Computed values

Within DFT (PBEsol), the point defect Pb_Al (site 3 of 3) in rhombohedral Al5BN6 [R3, no. 146] (1 in every 20 substituted) is found to have a length of lattice vector a of 5.294 angstrom, a c of 14.63 angstrom, an average nearest-neighbor distance at the 4-coordinate dopant site of 2.261 angstrom and a lattice volume change on a per-atom basis of 2.692 %. Within r2SCAN meta-GGA, the point defect As_Ge (site 3 of 5) in orthorhombic ordered Sn0.5Ge0.5 [Imm2, no. 44] (1 in every 15 substituted) is found to have a length of lattice vector a of 4.377 angstrom, a unit cell dimension b of 4.330 angstrom, a c of 30.66 angstrom, an average nearest-neighbor distance at the 4-coordinate dopant site of 2.647 angstrom and a lattice volume change on a per-atom basis of 0.699 %. Within PBE+D3(BJ), Sb substituting for W in WVS2Se2 [P3m1] (1 in 4) is found to have a length of lattice vector a of 3.301 angstrom, a c of 12.03 angstrom, an average nearest-neighbor distance at the 6-coordinate dopant site of 2.624 angstrom and a lattice volume change on a per-atom basis of 4.090 %. The point defect Cl_S (site 1 of 3) in rhombohedral ordered WS1.5Se0.5 [R3m, no. 160] (1 in every 12 substituted) was studied in PBE+D3(BJ), where its length of lattice vector a equals 3.185 angstrom, its c equals 36.93 angstrom, its average nearest-neighbor distance at the 3-coordinate dopant site equals 2.541 angstrom and its lattice volume change on a per-atom basis equals 0.269 %. The point defect Pb_Ga (site 1 of 2) in trigonal ordered Ga0.5Al0.5N [P3m1, no. 156] (1 in every 8 substituted) was studied in DFT (PBEsol), where its length of lattice vector a equals 3.179 angstrom, its c equals 10.35 angstrom, its average nearest-neighbor distance at the 4-coordinate dopant site equals 2.210 angstrom and its lattice volume change on a per-atom basis equals 3.747 %. Within DFT (PBE), tetragonal WGeSi [I4mm, no. 107] is found to have a length of lattice vector a of 3.287 angstrom, a c of 8.083 angstrom, a mass density of 10.82 g cm⁻³, an avg. NN distance r_NN of 2.648 angstrom and a separation of the closest pair of atoms of 2.646 angstrom. Within DFT (PBE), In2PAs [R3m] is found to have a length of lattice vector a of 4.296 angstrom and a c of 21.11 angstrom. tetragonal NbGe2 [I4/mmm, no. 139] was studied in DFT (PBEsol), where its length of lattice vector a equals 3.357 angstrom, its c equals 8.484 angstrom, its mass density equals 8.273 g cm⁻³, its avg. NN distance r_NN equals 2.751 angstrom and its separation of the closest pair of atoms equals 2.751 angstrom. In the lab, NbGe2 (CrSi2 type, P6222) shows a density of 8.295 g/cm³ (X-ray density). Within DFT (PBEsol), LaIn6 [P4/nbm] is found to have a length of lattice vector a of 6.580 angstrom, a c of 8.544 angstrom, a mass density of 7.433 g cm⁻³, an avg. NN distance r_NN of 2.925 angstrom and an average distance from In to its 5 nearest neighbors of 3.018 angstrom. Within DFT (PBEsol), the point defect C_N (next to 3 Hf and 3 Ti) in trigonal HfZrTiN3 [P3m1, no. 156] (1 in every 12 substituted) is found to have a length of lattice vector a of 3.146 angstrom, a c of 7.644 angstrom, an average nearest-neighbor distance at the 6-coordinate dopant site of 2.185 angstrom and a lattice volume change on a per-atom basis of 0.613 %. PtNiAl2 [Pmn21] was studied in DFT (PBE), where its length of lattice vector a equals 4.143 angstrom, its unit cell dimension b equals 5.212 angstrom, its c equals 5.204 angstrom, its mass density equals 9.097 g cm⁻³, its avg. NN distance r_NN equals 2.510 angstrom and its separation of the closest pair of atoms equals 2.478 angstrom. tetragonal Ba2ZrNbO6 [P4/mmm, no. 123] was studied in DFT (PBEsol), where its length of lattice vector a equals 4.129 angstrom and its c equals 8.278 angstrom. Within r2SCAN meta-GGA, the point defect W_Nb in tetragonal TaNb2Co3 [P4/mmm, no. 123] (1 in every 8 substituted) is found to have a length of lattice vector a of 3.069 angstrom, a c of 9.226 angstrom, an average nearest-neighbor distance at the 8-coordinate dopant site of 2.632 angstrom and a lattice volume change on a per-atom basis of -0.679 %. Within DFT (PBE), ThCr2Si2-type BaCo2As2 [I4/mmm, no. 139] is found to have a length of lattice vector a of 3.972 angstrom and a c of 12.58 angstrom. Measurements on it find a = 3.958, c = 12.67 Å (ThCr2Si2-type tetragonal, x-ray diffraction). The point defect Al_Co in rhombohedral CoNiGe2Si2 [R3m, no. 160] (1 in every 4 substituted) was studied in DFT (PBEsol), where its length of lattice vector a equals 3.937 angstrom, its c equals 19.34 angstrom, its average nearest-neighbor distance at the 8-coordinate dopant site equals 2.540 angstrom and its lattice volume change on a per-atom basis equals 4.679 %. Within DFT (PBEsol), Ti substituting for Ta in AlTaO4 [Cmmm] (1 in 4) is found to have a length of lattice vector a of 6.383 angstrom, a unit cell dimension b of 6.493 angstrom, a c of 2.958 angstrom, an average nearest-neighbor distance at the 6-coordinate dopant site of 1.957 angstrom and a lattice volume change on a per-atom basis of -1.307 %. Within DFT (PBEsol), Sb substituting for Sn in IrSn2 [Fm-3m] (6.25% Sb) is found to have a length of lattice vector a of 6.341 angstrom, an average nearest-neighbor distance at the 4-coordinate dopant site of 2.726 angstrom and a lattice volume change on a per-atom basis of 0.154 %. The point defect S_As in orthorhombic InAlPAs [Pmm2, no. 25] (12.5% S doping) was studied in DFT (PBE), where its length of lattice vector a equals 4.082 angstrom, its unit cell dimension b equals 4.117 angstrom, its c equals 5.897 angstrom, its average nearest-neighbor distance at the 4-coordinate dopant site equals 2.567 angstrom and its lattice volume change on a per-atom basis equals -0.239 %. Within DFT (PBEsol), orthorhombic NbPt2Si3 [Pmc2_1, no. 26] is found to have a length of lattice vector a of 3.553 angstrom, a unit cell dimension b of 9.286 angstrom and a c of 5.485 angstrom. trigonal ordered GaSe0.5S0.5 [P3m1, no. 156] was studied in PBE+D3(BJ), where its length of lattice vector a equals 3.695 angstrom and its c equals 31.26 angstrom. B2 FeCo was studied in DFT (PBEsol), where its length of lattice vector a equals 2.811 angstrom, its mass density equals 8.583 g cm⁻³, its avg. NN distance r_NN equals 2.434 angstrom and its separation of the closest pair of atoms equals 2.434 angstrom. When FeCo (Pm-3m) is measured, a = 2.86 Å (wairauite) and the density is 8.2 g/cm³ (wairauite). Au [Fm-3m] was studied in DFT (PBEsol), where its length of lattice vector a equals 4.083 angstrom, its mass density equals 19.22 g cm⁻³, its avg. NN distance r_NN equals 2.887 angstrom and its average distance from Au to its 12 nearest neighbors equals 2.887 angstrom. When Au (Fm-3m) is measured, a = 4.078 Å (fcc, 298 K) and the density is 19.3 g/cm³ (fc cubic, 293 K). Within PBE+D3(BJ), the point defect Cl_Se (next to 3 Ga) in trigonal In3GaTe2Se2 [P3m1, no. 156] (1 in every 8 substituted) is found to have a length of lattice vector a of 4.140 angstrom, a c of 16.91 angstrom, an average nearest-neighbor distance at the 3-coordinate dopant site of 2.674 angstrom and a lattice volume change on a per-atom basis of 1.078 %. Within DFT (PBE), tetragonal Nb2SiC [P4/mmm, no. 123] is found to have a length of lattice vector a of 3.422 angstrom, a c of 4.850 angstrom, a mass density of 6.606 g cm⁻³, an avg. NN distance r_NN of 2.420 angstrom and a separation of the closest pair of atoms of 2.420 angstrom. The point defect Mo_Hf (site 2 of 3) in triclinic HfTaCN [P1, no. 1] (1 in every 6 substituted) was studied in DFT (PBEsol), where its length of lattice vector a equals 3.070 angstrom, its unit cell dimension b equals 5.407 angstrom, its c equals 8.128 angstrom, its average nearest-neighbor distance at the 6-coordinate dopant site equals 2.198 angstrom and its lattice volume change on a per-atom basis equals -1.626 %. A slab cut parallel to the (001) plane of FeSi (~9 Å thick) was studied in DFT (PBEsol) (remark: doubtful), where its length of lattice vector a equals 4.402 angstrom, its unit cell dimension b equals 4.402 angstrom, its avg. NN distance r_NN equals 2.275 angstrom and its thickness t measured between outermost atomic centres equals 7.344 angstrom. pyrite-type AuSb2 was studied in DFT (PBE), where its length of lattice vector a equals 6.781 angstrom. As measured, it has a = 6.659 Å (aurostibite). A slab cut parallel to the (110) plane of CeHfN2 (≈7-Å-thick layer, film plane {100} in the underlying cubic frame) was studied in DFT (PBEsol), where its length of lattice vector a equals 4.738 angstrom, its unit cell dimension b equals 4.755 angstrom, its avg. NN distance r_NN equals 2.274 angstrom and its thickness t measured between outermost atomic centres equals 4.991 angstrom. Al substituting for Cd in CdZnTe2 [P3m1] (1 in 9) was studied in DFT (PBEsol), where its length of lattice vector a equals 4.438 angstrom, its c equals 7.265 angstrom, its average nearest-neighbor distance at the 4-coordinate dopant site equals 2.645 angstrom and its lattice volume change on a per-atom basis equals -0.089 %. Within DFT (PBEsol), the point defect Ta_Hf (site 2 of 2) in orthorhombic ordered Hf0.75Zr0.25O2 [Pmm2, no. 25] (1 in every 6 substituted) is found to have a length of lattice vector a of 3.559 angstrom, a unit cell dimension b of 7.127 angstrom, a c of 5.125 angstrom, an average nearest-neighbor distance at the 4-coordinate dopant site of 2.009 angstrom and a lattice volume change on a per-atom basis of -0.304 %. Ga substituting for Sn (next to 4 Si) in SnGeSi [P3m1] (1 in 8) was studied in r2SCAN meta-GGA, where its length of lattice vector a equals 4.123 angstrom, its c equals 10.24 angstrom, its average nearest-neighbor distance at the 4-coordinate dopant site equals 2.421 angstrom and its lattice volume change on a per-atom basis equals -2.275 %. Hg2Zn3S5 [R3m] was studied in DFT (PBEsol), where its length of lattice vector a equals 3.909 angstrom, its c equals 48.77 angstrom, its mass density equals 5.848 g cm⁻³, its avg. NN distance r_NN equals 2.372 angstrom and its separation of the closest pair of atoms equals 2.302 angstrom.